C2HAgN4O2 (P21/c): theory against experiment

Volume
- experiment: 11.75 Å³/atom (296 K, diffraction)
- calculated, r2SCAN+rVV10: 10.87 Å³/atom